According to HSE06 hybrid DFT, orthorhombic N<sub>2</sub>OTi<sub>2</sub>(010) surface (No. 36) (9.0 Å film) has an ionization energy of 5.48 eV.
According to DFT-LDA, the (110) surface of Pb3Se2Te (P2/m) (7.6 Å film) has an ionization energy of 4.87 eV.
According to HSE06 hybrid DFT, a neutral I monovacancy (site 2 of 2) in a sheet of I<sub>2</sub>Zr (36-atom cell) (remark: doubtful) has an ionization energy of 4.11 eV.
According to SCAN, an atomically thin sheet of Cl<sub>2</sub>O<sub>4</sub>Sr has an ionization energy of 5.02 eV.
In the lab, CeO2 (Fm-3m) shows an ionisation energy of 7.6 eV (film, (100) face, photoelectron spectroscopy). According to mTASK, cubic CeO<sub>2</sub>(110) surface (9.5 Å film) has an ionization energy of 4.62 eV.
Experiment gives SnO2 (P42/mnm) an ionisation energy of 8.6 eV. At the rev-vdW-DF2 level, a sheet of SnO2 (P-3m1) (1 layer) shows an ionization energy of 8.58 eV.
According to r2SCAN meta-GGA, neutral Se on the Te site (next to 2 Mo and 1 W) in a sheet of Mo<sub>2</sub>Se<sub>3</sub>Te<sub>3</sub>W (27-atom cell) (remark: doubtful) has an ionization energy of 5.11 eV.
At the r2SCAN+rVV10 level, tetragonal BiNY<sub>2</sub>(100) surface (No. 129) (9.0 Å film) shows an ionization energy of 3.37 eV.
At the r2SCAN+D4 level, rhombohedral CdS<sub>2</sub>SeZn<sub>2</sub>(11-20) surface (No. 160) (9.8 Å film) shows an ionization energy of 5.97 eV.
According to r2SCAN meta-GGA, orthorhombic FTl(010) surface (No. 59) (8.9 Å film) has an ionization energy of 5.74 eV.
At the DFT (PBEsol) level, the (11-20) surface of InAl4P3Sb2 (R3m) (4.1 Å film) shows an ionization energy of 5.52 eV.
According to WC, tetragonal Bi<sub>2</sub>Ca<sub>2</sub>SSr<sub>2</sub>(100) surface (No. 139) (5.2 Å film) has an ionization energy of 3.09 eV.